Simulation summary

Within TM, the (001) surface of IrAsTe (space group P21/c) (12.4 Å film) (remark: doubtful: it includes the strain energy of another functional's geometry) is found to have a surface energy γ of 1.11 J m⁻².
The (111) surface plane of Rb2PdF6 (space group Fm-3m) (slab thickness = 14.8 Å) was studied in PBEsol, where its IP equals 6.92 eV.
Within PBEsol, a neutral Sc-on-Ga antisite (site 2 of 2) in Sc4PdGa3 (space group P4/mmm) (32-atom cell, from the pure elements) is found to have a defect formation enthalpy ΔHf of 1.73 eV.
Within BEEF-vdW, aluminum-site iron (Fe_{Al}) (site 3 of 8) in Ti2TaMoAl8 (space group Pmm2) (1 of 16 replaced) is found to have a mean density of states in a window of roughly ±0.4 eV centred on EF of 0.534 states/eV per atom, a spin polarisation in the vicinity of the Fermi level of -1.05 %, a total spin magnetic moment of the cell of 1.289 μB and a largest local spin magnetic moment μ_spin of 1.558 μB.
Within r2SCAN, neutral rhenium on the zirconium site (Re_{Zr}) in a sheet of ZrReS4 (36-atom supercell) is found to have a separation of the outermost nuclei along the surface normal of 3.376 Å, an average outward displacement of the defect's nearest neighbors of -0.131 Å and a maximum displacement of a host atom from its unrelaxed position of 0.321 Å.
Within DD-RSH-CAM, barium-site yttrium (Y_{Ba}) in BaO (space group P4_2/mnm) (1 of 16 replaced) (remark: doubtful) is found to have a total spin magnetic moment of the cell of 1 μB.
La4PdAg3 (space group P4/mmm) was studied in r2SCAN+SOC, where its mean density of states in a window of roughly ±0.4 eV centred on EF equals 0.914 states/eV per atom.
Within HISS+SOC, neutral selenium on the sulfur site (Se_{S}) (next to 2 Mo and 1 W) in WMo3S2Se6 (space group Pm) (24-atom supercell) is found to have a calculated largest eigenvalue gap in the neighborhood of the Fermi level of 1.427 eV and a calculated E_gap (HOMO-LUMO) of 1.427 eV.
Within PBEsol, Ag3AuSb4Te4 (space group Cm) is found to have a mean density of states in a window of roughly ±0.4 eV centred on EF of 0.311 states/eV per atom, a highest phonon frequency at q = 0 for the cell used in the calculation of 189.3 cm^-1 and a ΔE_mix vs. C2/m AgSbTe and C2/m AuSbTe of 4.332 meV/atom.
The (010) surface plane of Zr6FeCo5 (space group Cmmm) (slab thickness = 6.7 Å) was studied in PBEsol, where its mean density of states in a window of roughly ±0.2 eV centred on EF equals 0.738 states/eV per atom, its spin polarisation in the vicinity of the Fermi level equals 3.93 % and its largest local spin magnetic moment μ_spin equals 0.454 μB.
RhCoNi4Al6 (space group Pmm2) was studied in rMS-RPBEl, where its mean density of states in a window of roughly ±0.4 eV centred on EF equals 0.429 states/eV per atom, its spin polarisation in the vicinity of the Fermi level equals -6.18 % and its largest local spin magnetic moment μ_spin equals 0.946 μB.
RuSn (space group Cmmm) was studied in PBEsol+DMFT, where its calculated band gap Eg equals 0.00 eV.
Within PBEsol, Sc2MoSi2 (space group P4/mbm) is found to have a bulk modulus B0 of 135 GPa.
A (11-20) film of RaO (about 12 Å thick, with Sr for the outermost Ra) was studied in PBEsol, where its calculated band gap Eg equals 1.58 eV.
Within TASK, La substituting for Ta in M-YTaO4 (space group C2/c) (1 in 8) is found to have a calculated largest eigenvalue gap in the neighborhood of the Fermi level of 4.128 eV and a calculated E_gap (HOMO-LUMO) of 0.793 eV. When undoped YTaO4 (C2/c) is measured, the band gap is 5.0 eV (transmittance).
BaTiBi3 (space group P6_3/mmc) was studied in PBEsol (remark: without LO-TO splitting), where its highest optical phonon frequency at Γ equals 232 cm^-1.